We ran HSEsol on delafossite CuGaO2 (R-3m) (+2.4% uniaxial strain along [0001]) and found that its theoretical band gap Eg is 2.3 eV. As measured, unstrained CuGaO2 (R-3m) has a band gap of 2.55 eV (powder, optical absorption).

When SiC (Cmmm) (+6.75% shear strain between [010] and [100]) is calculated with PBE+D3(BJ), the theoretical band gap Eg is 0.0 eV. In experiments on unstrained SiC (6H, P63mc), the band gap is 2.9 eV (300 K, indirect).

When cubic Rb2Se is calculated with HSE06@PBE, the theoretical band gap Eg is 2.6 eV.

We ran GGA-PBEsol on MgO and found that its theoretical band gap Eg is 4.7 eV. In the lab, it shows a band gap of 7.6 eV.